First-principles data

Calculations on Co21Ga2B6 (space group Fm-3m) with GGA-PBE yield a net spin moment of 0.7 μB/atom.
Calculations on Hf₂SrBaO₆ (space group P4/mmm, no. 123) (+1.5% biaxial strain in the (110) plane) with HSE06@PBE yield a calculated band gap of 5.3 eV.
Calculations on Zr₂NdNaO₆ (space group Fm3̄m, no. 225) with MACE-MPA-0 (machine-learned potential) yield a lowest zone-centre optic mode frequency (negative when imaginary) of -276.1 cm⁻¹.
With GGA-PBE, we obtain for perovskite barium zirconium sulfide (-4.5% biaxial strain in the (010) plane) a longest Ba–X distance (X = first-shell neighbor) of 3.624 Å and a strain along the (010) plane normal of 4.703 %.
With GGA-PBE, we obtain for Sb₃AlPAs₃ (space group Pm, no. 6) (remark: doubtful: it includes the strain energy of another functional's geometry) a formation enthalpy of 0.0 eV per atom.
Calculations on copper(II) oxide (space group P4₂/mmc, no. 131) (+1% uniaxial strain along [100]) with GGA-PBE yield a DOS within ~0.2 eV of E_F of 0.560 states/eV per atom, an average v_F of 2.941 10⁵ m/s, an elastic strain energy of 0.549 meV atom⁻¹ and an applied uniaxial stress (σ > 0 for tension) of 1.470 GPa.
With PET-OMAD-S (machine-learned potential), we obtain for ZnCuZr₂Si₄ (space group P4̄m2, no. 115) a G_H of 87.09 GPa, a Young's modulus (Voigt–Reuss–Hill average) of 211.6 GPa, a c11 of 229.5 GPa, a c12 of 87.10 GPa, a c13 of 78.48 GPa and a c33 of 177.3 GPa.
With GFN1-xTB (tight binding), we obtain for PbSi₅C₆ (space group P3m1, no. 156) a lowest zone-centre optic mode frequency (negative when imaginary) of 72.33 cm⁻¹.
Calculations on AlBa₂SbO₆ (space group P4/mmm, no. 123) with MACE-MPA-0 (machine-learned potential) yield a G_H of 88.64 GPa, a Young's modulus (Voigt–Reuss–Hill average) of 217.6 GPa, a c11 of 246.8 GPa, a c12 of 88.91 GPa, a c13 of 92.65 GPa and a c33 of 171.4 GPa.
Calculations on Al₂Mo₃Ti₃C₄ (space group P3m1, no. 156) (at 7.5 GPa) with GGA-PBEsol yield an average volume per atom of 12 Å³ per atom.
Calculations on MoTaS₄ (space group P6̄m2, no. 187) (+1% biaxial strain in the (0001) plane) with r2SCAN+D3(BJ)-ATM yield a DOS within ~0.2 eV of E_F of 0.380 states/eV per atom, an elastic strain energy of 3.233 meV atom⁻¹ and a mean in-plane stress (negative in compression) of 2.702 GPa.
With GGA-PBE, we obtain for cubic perovskite CaSnO3 (space group Pm-3m) (remark: doubtful) a hole eff. mass (directional harmonic avg.) of 1.042 m_e.
With GGA-PBE, we obtain for CsCl-type cobalt monosilicide a net spin moment of 0.3 μB/atom.
Calculations on PbSiCSn (space group P3m1, no. 156) with PET-OMat-S (machine-learned potential) yield an average volume per atom of 23 Å³ per atom.
Calculations on ordered CdSe₀.₇₅Te₀.₂₅ (space group P3m1, no. 156) (+1.2% biaxial strain in the (0001) plane) with GGA-PBE yield a length of lattice vector a of 4.514 Å, a c of 14.43 Å, a ρ of 5.309 g cm⁻³, a mean nearest-neighbour distance of 2.713 Å, a d_min(Se–first shell) of 2.688 Å and a longest Se–X distance (X = first-shell neighbor) of 2.728 Å.
With MACE-MPA-0 (machine-learned potential), we obtain for Al₂BiScO₆ (space group R3, no. 146) a bulk elastic modulus of 148 GPa.
Calculations on Sn₂Zn₃Pt₃ (space group P6̄m2, no. 187) (+3% biaxial strain in the (0001) plane) with PET-OMat-S (machine-learned potential) yield an average volume per atom of 18 Å³ per atom.
With WC, we obtain for Pb2TiMnO6 (space group P4/mmm) an average volume per atom of 12 Å³ per atom.
Calculations on Al (space group I-43d) with GGA-PBEsol yield an average volume per atom of 17 Å³ per atom. Experiment gives Al (Fm-3m) a volume of 16.41 Å³/atom (diffraction).
Calculations on GaAl3P2Sb2 (space group P-4m2) (+3% biaxial strain in the (001) plane) with GGA-PBE yield an electron effective mass of 0.14 m_e.
With GGA-PBE, we obtain for BaMg2Sb2 (space group P-3m1) a bulk elastic modulus of 36 GPa.
With WC, we obtain for scandia (space group R3̄c, no. 167) a calculated minimum vertical band gap of 4.189 eV. Experiment gives Sc2O3 (cubic, Ia-3) a band gap of 6.0 eV.
With revPBE, we obtain for tantala (space group Cmmm, no. 65) (+1.5% biaxial strain in the (001) plane) (remark: without LO-TO splitting) a highest optical phonon frequency at Γ of 753 cm⁻¹.
Calculations on zirconium dioxide (space group P4₂/nmc, no. 137) with HSEsol yield a calculated band gap of 5.7 eV. When it is measured, the band gap is 5.8 eV (tetragonal).
Calculations on ReMoS₃Se (space group P3m1, no. 156) (+3% uniaxial strain along [1-100], other dimensions held) with r²SCAN yield a DOS within ~0.2 eV of E_F of 0.487 states/eV per atom.
With GLLB-SC, we obtain for rock-salt MgS (space group Fm-3m) (+2% biaxial strain in the (001) plane) an electron effective mass of 0.40 m_e.
Calculations on AgTlV2O6 (space group C2/c) with PBE+U yield a net spin moment of 0.0 μB/atom.
Calculations on GaInO₃ (space group C2/m, no. 12) with mBJ yield an electron effective mass of 0.30 m_e.
Calculations on ordered K₀.₆Na₀.₄Cl (space group Immm, no. 71) (+1% uniaxial strain along [010]) with GGA-PBEsol yield a length of lattice vector a of 4.161 Å, a lattice parameter b of 6.113 Å, a c of 21.23 Å, a ρ of 2.094 g cm⁻³, a mean nearest-neighbour distance of 2.904 Å and a d_min(Cl–first shell) of 2.777 Å.
Calculations on GeSiC (space group Imm2, no. 44) (-1% biaxial strain in the (001) plane) with RPBE yield a DOS within ~0.2 eV of E_F of 0.119 states/eV per atom.
With r2SCAN+rVV10, we obtain for InB₂N₃ (space group C2/m, no. 12) (remark: doubtful: the cells may differ in a second way, such as a distortion that only some of them made, so their differences needn't come from the stated change) a calculated minimum vertical band gap of 0.511 eV.
With GGA-PBE, we obtain for ordered Hf₀.₂₅Ti₀.₇₅Si (space group P2₁/m, no. 11) an average volume per atom of 16 Å³ per atom.